GeSiN2O (P2_1, #4), biaxially strained by +1% in the (100) plane; LDA; volume 12.8 Å³ per atom
α-AlAsO4; GGA-PBE; volume 14.6 Å³ per atom; vs experimental value: volume 13.63 Å³/atom (293 K, diffraction)
SnGeSi4O12 (C2), -2% biaxial strain in the (001) plane; rigid-ion Morse (force field); volume 13.8 Å³ per atom
Ti (P6/mmm), +2% biaxial strain in the (10-10) plane; GFN1-xTB (tight binding); volume 18.6 Å³ per atom; vs experimental value: unstrained Ti (P63/mmc): volume 17.66 Å³/atom (diffraction)
HfPtS2Se2 (P2/m, #10); MACE-MPA-0+D3(BJ) (machine-learned potential); volume 21.5 Å³ per atom
TaSbS5 (I4mm, #107); MACE-MPA-0 (machine-learned potential); volume 35.5 Å³ per atom
Ag3Pt (Pm-3m, #221); PET-OMat-S (machine-learned potential); volume 17.0 Å³ per atom
LuGaAl2O6 (R3, #146); GGA-PBE; volume 10.3 Å³ per atom
PdPtNi2Si4 (Pm, #6), under uniaxial strain of +1.5% in the [010] direction; r²SCAN; volume 13.6 Å³ per atom
Pb2TiSnO6 (P4/mmm, #123); GGA-PBEsol; volume 12.8 Å³ per atom
H4MgZnO4 (C2/m, #12), under uniaxial strain of +1.5% in the [010] direction; PET-OMat-S+D3(BJ) (machine-learned potential); volume 8.1 Å³ per atom
Sr2SnRuO6 (I4/m); GGA-PBEsol; volume 12.6 Å³ per atom
KNbCl6 (I-4m2, #119); optB88-vdW; volume 29.1 Å³ per atom
SnSiGe2 (P3m1), +1% biaxial strain in the (0001) plane; GFN1-xTB (tight binding); volume 25.9 Å³ per atom
CuS (P42/mmc), -0.8% uniaxial strain along [100]; GGA-PBEsol; volume 17.3 Å³ per atom; vs experimental value: unstrained CuS (P63/mmc): volume 16.97 Å³/atom (diffraction)
NaGaOS (P3m1, #156); GGA-PBE; volume 18.0 Å³ per atom